First-principles data

Experiment gives AlN (P63mc) a band gap of 6.2 eV (wurtzite, 300 K, direct).
Task: estimate the HSE06@PBE result for wurtzite aluminium nitride.
Answer: theoretical band gap 5.55 eV

Q: What does DFT-PBE give for ScSiGeNbO8 in I-4m2, #119?
A: The directionally averaged hole effective mass (harmonic mean) is 2.857 mₑ.

Task: estimate the HSEsol result for In3GaSe3S in P3m1, #156.
Answer: theoretical band gap 1.23 eV

Q: What does MACE-MPA-0 (machine-learned potential) give for BaPd5 in P6/mmm (on the lattice of CaPd5)?
A: The elastic stiffness constant C44 is 50.71 GPa, the Poisson's ratio ν_H in the Hill approximation is 0.321, the longitudinal acoustic velocity (polycrystalline average) is 4.288 km/s, the polycrystalline transverse sound velocity is 2.203 km/s and the θ_D from the mean sound velocity is 277.1 K.

Task: estimate the HSEsol result for K3Bi2PS6 in P-3m1, #164.
Answer: theoretical band gap 0.48 eV

Task: estimate the WC result for Co5Pd3 in C2/m.
Answer: magnetic moment per atom 1.22 μB per atom

Task: estimate the DFT-PBE result for In4As3N in P-43m, #215.
Answer: theoretical band gap 0.00 eV

Q: What does DFT-PBEsol give for SrBaHf2O6 in P4/mmm, #123?
A: The volume is 14.0 Å^3/atom.

Q: What does vdW-DF-cx give for Sc2CH2 in I-4m2, #119?
A: The heat of formation is -0.30 eV atom⁻¹.

When Ti3Pt (Pm-3n) is measured, the volume is 15.91 Å³/atom (diffraction).
Q: What does DFT-PBE give for Ti3Pt in Pm-3n?
A: The volume is 16.0 Å^3/atom.

Q: What does optB88-vdW give for hexagonal lanthanum oxysulphide in P-3m1, #164 (under biaxial strain of +2.4% in the (11-20) plane)?
A: The elastic strain energy is 11.57 meV per atom and the avg. in-plane stress (+ = tension) is 3.857 GPa.

Task: estimate the DFT-PBE result for Li2PbMgP2O8 in P-3, #147 ([11-20] axis strained by +1.6%, remaining dimensions unchanged) (remark: doubtful).
Answer: effective mass of electrons 0.72 mₑ